Calculated properties

[SCAN] ThScAs2 (space group #123): average volume per atom = 24.4 Å³ per atom
[EAM (force field)] PtAu5 (space group #12): average volume per atom = 17.7 Å³ per atom
[rigid-ion Morse (force field)] GeSiO4 (space group #65): average volume per atom = 8.9 Å³ per atom
[DFT-PBE] AgSe (space group F-43m): average volume per atom = 26.5 Å³ per atom
[DFT-PBE] MgCdZn6O8 (space group Pm): average volume per atom = 12.9 Å³ per atom
[DFT-PBEsol] Li2ZrSiO5 (space group #129): average volume per atom = 10.9 Å³ per atom
[PBE+D3(BJ)] Sb4SeS3I4 (space group #6): average volume per atom = 29.3 Å³ per atom
[PET-OMat-S (machine-learned potential)] In2Al3P2As3 (space group #160): average volume per atom = 24.6 Å³ per atom
[DFT-PBEsol] RuNiSi4 (space group P4/mmm): average volume per atom = 13.9 Å³ per atom
[LAK] Sc3InN4 (space group #221): average volume per atom = 12.0 Å³ per atom
[DFT-PBE] Ni2SSe (space group #187): average volume per atom = 14.5 Å³ per atom
[DFT-r2SCAN] NbPSe (space group #71): average volume per atom = 17.6 Å³ per atom [measured: volume = 17.15 Å³/atom (diffraction)]
[DFT-PBE] Al2CS (space group #160): average volume per atom = 15.7 Å³ per atom
[DFT-PBEsol] SnSi2N4 (space group #6): average volume per atom = 12.0 Å³ per atom
[DFT-PBE] ilmenite-type zinc metasilicate: average volume per atom = 9.3 Å³ per atom [measured: ZnSiO3 (C2/c): volume = 11.05 Å³/atom (diffraction)]
[DFT-PBE] ideal beta-cristobalite germanium(IV) oxide: average volume per atom = 21.3 Å³ per atom [measured: GeO2 (P42/mnm): volume = 9.23 Å³/atom (diffraction)]
[PET-OMAD-S (machine-learned potential)] Ti2CN (space group #166): average volume per atom = 9.6 Å³ per atom
[DFT-PBE] Al3P2As (space group Imm2): average volume per atom = 21.8 Å³ per atom
[MACE-MPA-0 (machine-learned potential)] AuIn4 (space group Ccce): average volume per atom = 25.7 Å³ per atom
[SevenNet-0 (machine-learned potential)] Ti2NbCo4Al5 (space group #6): average volume per atom = 13.8 Å³ per atom
[MACE-MPA-0 (machine-learned potential)] Ge7Si (space group C2/m): average volume per atom = 22.9 Å³ per atom
[DFT-PBEsol] In4GaP2Sb3 (space group #8): average volume per atom = 29.4 Å³ per atom
[DFT-PBE] ε-dititanium nitride (space group #136): average volume per atom = 12.4 Å³ per atom [measured: volume = 12.37 Å³/atom (diffraction)]
[DFT-PBEsol] Ta4NbC5 (space group #12): average volume per atom = 11.0 Å³ per atom